## Cs2Pt3Se4 (space group Fmmm, orthorhombic), Br_Se, substituted fraction x = 1/16
DFT-PBEsol results
ΔE_sub: 1.2 eV

## HgPbO3 (space group R-3), (11-20) surface, 11.6 Å film
DFT (LDA) results
remark: doubtful: it includes the strain energy of another functional's geometry
surface energy σ: 0.9 J/m²

## MgZnSe2(100) surface (space group Pmn21, orthorhombic), 10.2 Å slab
HSEsol results
remark: doubtful: it includes the strain energy of another functional's geometry
surface energy σ: 0.5 J/m²

## Ta2Ru3IrAl2 (space group P4mm), (110) surface, 6.5 Å film
hybrid DFT (HSE06) results
remark: doubtful: it includes the strain energy of another functional's geometry
surface energy σ: 2.4 J/m²

## YSc7 (space group Fm-3m, cubic), La_Y, substituted fraction x = 1/4
DFT (LDA) results
D(E) averaged from about 0.4 eV below to about 0.4 eV above EF: 1.854 states/eV per atom

## MnCo3(11-20) surface (space group P-6m2, hexagonal), 6.1 Å slab
hybrid DFT (HSE06) results
remark: doubtful: the cells may differ in a second way, such as a distortion that only some of them made, so their differences needn't come from the stated change
largest atomic spin magnetic moment: 4.199 Bohr magnetons

## Cu4ZnCdAl2Te8 (space group Amm2, orthorhombic)
BLYP results
remark: doubtful: it includes the strain energy of another functional's geometry
mixing energy relative to Cu2ZnAlTe4 and Cu2CdAlTe4 in the I-42m structure: 2.274 meV atom⁻¹

## RuGeSi (space group P4/nmm), (001) surface, 16.1 Å film
hybrid DFT (HSE06) results
calculated band-gap energy: 0.0 eV

## CsAsF4 (space group C2)
DFT-PBEsol results
volume per atom: 21 Å³ per atom
experiment: CsAsF4 (P21): volume 21.10 Å³/atom (diffraction)

## Sr4ZnHg3O8 (space group R-3m, rhombohedral)
SG4 results
volume per atom: 20 Å³ per atom

## Ba3AlGaGeSi (space group Cc, monoclinic)
MACE-MPA-0 (machine-learned potential) results
volume per atom: 31 Å³ per atom

## Ta2AgF12 (space group P-1, triclinic)
vdW-DF2 results
D(E) averaged from about 0.4 eV below to about 0.4 eV above EF: 0.216 states/eV per atom

## Ba3CaNi (space group R-3m), Zn substituting for Ni, 1 in 7
hybrid DFT (HSE06) results
remark: doubtful: it includes the strain energy of another functional's geometry
ΔE_sub: 0.0 eV

## MgCdZnSe3(11-20) surface (space group P3m1, trigonal), 10.4 Å slab
hybrid DFT (HSE06) results
calculated band-gap energy: 2.7 eV

## MgY2Sc (space group P4mm), (110) surface, 14.9 Å film
DFT-PBEsol results
vacuum work function: 3.2 eV

## HfZrSbAs (space group P63mc)
DFT (r2SCAN) results
D(E) averaged from about 0.4 eV below to about 0.4 eV above EF: 0.298 states/eV per atom